First-principles data

| formula | symmetry | experiment | functional | mean atomic volume [Å3/atom] |
|---|---|---|---|---|
| Cs3AuO | Pm-3m | Cs3AuO (P63/mmc): volume = 37.49 Å³/atom (diffraction) | r²SCAN+rVV10 | 37.2 |
| WI2F6 | C2/m | - | optB86b-vdW | 23.5 |